Calculated properties

LiBaBO3 (space group P2_1/c) by HSE06 -> a-axis lattice constant 6.516 Å, unit-cell parameter b 7.104 Å, lattice constant c 7.471 Å [observed: a = 6.461, b = 7.107, c = 7.403 Å (single crystal, single-crystal X-ray diffraction, on the paper's own axes)]
CaCuIn4 (space group P2_1/m) by PBEsol -> a-axis lattice constant 4.428 Å, unit-cell parameter b 7.350 Å, lattice constant c 8.605 Å
U3Bi4 (space group I-43d) by PBEsol -> a-axis lattice constant 9.216 Å [observed: a = 9.35 Å (Th3P4 type)]
CoPt2Ni2 (space group I4mm) by PBEsol -> a-axis lattice constant 2.647 Å, lattice constant c 17.73 Å
CaAg2GeSi (space group I4mm) by r²SCAN -> a-axis lattice constant 4.282 Å, lattice constant c 10.73 Å
Hf3TiPd2 (space group P4mm) by r²SCAN -> a-axis lattice constant 3.235 Å, lattice constant c 10.58 Å, crystallographic density D_x 11.94 g/cm³, average nearest-neighbour interatomic distance 2.829 Å, shortest interatomic contact 2.753 Å
Hf3Zr13W2P18 (space group C2), widely separated impurity pair by r²SCAN -> a-axis lattice constant 12.31 Å, unit-cell parameter b 11.16 Å, lattice constant c 10.47 Å, minimum distance between the two tungsten atoms 5.235 Å
V4In2CN (space group P-3m1) by r²SCAN -> a-axis lattice constant 3.007 Å, lattice constant c 13.41 Å
Na2CdGe2S6 (space group Cc), indium atom occupying a cadmium lattice site (In(Cd)), substituted fraction x = 1/4 by r²SCAN -> a-axis lattice constant 7.327 Å, unit-cell parameter b 12.74 Å, lattice constant c 11.69 Å, average distance from the dopant site to its 4 nearest neighbors 2.479 Å, ΔV/V (per-atom volumes) 0.327 %
LaIr2GeP (space group Cmme) by r²SCAN -> a-axis lattice constant 5.903 Å, unit-cell parameter b 5.908 Å, lattice constant c 10.12 Å
Sc2TaNbO8 (space group P2) by r²SCAN -> a-axis lattice constant 4.822 Å, unit-cell parameter b 5.699 Å, lattice constant c 5.114 Å
TaS2 (space group R-3m), scandium atom occupying a tantalum lattice site (Sc(Ta)), 14.3% Sc-doped by r2SCAN+D3(BJ) -> a-axis lattice constant 3.419 Å, lattice constant c 18.12 Å, average distance from the dopant site to its 6 nearest neighbors 2.522 Å, ΔV/V (per-atom volumes) 3.243 %
Cu3Nb2O8 (space group P-1), beryllium atom occupying a copper lattice site (Be(Cu)) (site 1 of 2), substituted fraction x = 1/6 by r²SCAN (remark: not the ground state) -> a-axis lattice constant 5.145 Å, unit-cell parameter b 5.420 Å, lattice constant c 5.991 Å, average distance from the dopant site to its 4 nearest neighbors 1.744 Å, ΔV/V (per-atom volumes) -2.485 %
Mg2TiSiN4 (space group Pmn21) by r²SCAN -> a-axis lattice constant 6.383 Å, unit-cell parameter b 5.695 Å, lattice constant c 5.048 Å
InAlP2 (space group Pm), lead atom occupying an indium lattice site (Pb(In)) (site 3 of 3), substituted fraction x = 1/6 by r²SCAN -> a-axis lattice constant 7.052 Å, unit-cell parameter b 4.026 Å, lattice constant c 9.848 Å, average distance from the dopant site to its 4 nearest neighbors 2.680 Å, ΔV/V (per-atom volumes) 1.524 %
SrYPt2P2 (space group P-3m1) by r²SCAN -> a-axis lattice constant 4.115 Å, lattice constant c 8.382 Å, crystallographic density D_x 8.491 g/cm³, average nearest-neighbour interatomic distance 2.635 Å, shortest interatomic contact 2.377 Å
In3Te4 (space group R-3m), Cd substituting for In (site 1 of 2), 1 in 12 by r2SCAN+D3(BJ) -> a-axis lattice constant 4.269 Å, lattice constant c 41.05 Å, average distance from the dopant site to its 6 nearest neighbors 3.013 Å, ΔV/V (per-atom volumes) -0.244 %
CsLi2H3O3 (space group P2_1/m), sulfur atom occupying an oxygen lattice site (S(O)) (site 2 of 3), substituted fraction x = 1/12 by r²SCAN -> a-axis lattice constant 6.329 Å, unit-cell parameter b 5.443 Å, lattice constant c 6.559 Å, average nearest-neighbor distance at the doped site 2.070 Å, ΔV/V (per-atom volumes) 5.471 %
Cd4Se3Te (space group Pc), antimony atom occupying a tellurium lattice site (Sb(Te)), substituted fraction x = 1/4 by r²SCAN -> a-axis lattice constant 8.497 Å, unit-cell parameter b 7.701 Å, lattice constant c 8.347 Å, average distance from the dopant site to its 4 nearest neighbors 2.769 Å, ΔV/V (per-atom volumes) -0.103 %
Sr2Ag4SbAs3 (space group C222), phosphorus atom occupying an arsenic lattice site (P(As)) (8-fold site), substituted fraction x = 1/9 by r²SCAN -> a-axis lattice constant 6.298 Å, unit-cell parameter b 6.336 Å, lattice constant c 11.55 Å, average distance from the dopant site to its 8 nearest neighbors 2.921 Å, ΔV/V (per-atom volumes) -0.624 %
SnGe3STe3 (space group Pm) by PBEsol -> a-axis lattice constant 4.283 Å, unit-cell parameter b 8.220 Å, lattice constant c 5.912 Å, crystallographic density D_x 5.997 g/cm³, average nearest-neighbour interatomic distance 2.709 Å, conventional-cell β 91.25 degrees
BaGa3 (space group P6_3/mmc) by r²SCAN -> a-axis lattice constant 7.329 Å, lattice constant c 4.492 Å, crystallographic density D_x 5.506 g/cm³, average nearest-neighbour interatomic distance 2.934 Å, shortest interatomic contact 2.760 Å
SrCu2Sn (space group P63/mmc) by PBEsol -> a-axis lattice constant 4.413 Å, lattice constant c 10.51 Å, crystallographic density D_x 6.246 g/cm³, average nearest-neighbour interatomic distance 2.708 Å, shortest interatomic contact 2.587 Å
NiCuSn2 (space group P-3m1), indium atom occupying a tin lattice site (In(Sn)), substituted fraction x = 1/18 by r²SCAN -> a-axis lattice constant 4.018 Å, lattice constant c 5.064 Å, average distance from the dopant site to its 6 nearest neighbors 2.673 Å, ΔV/V (per-atom volumes) 0.018 %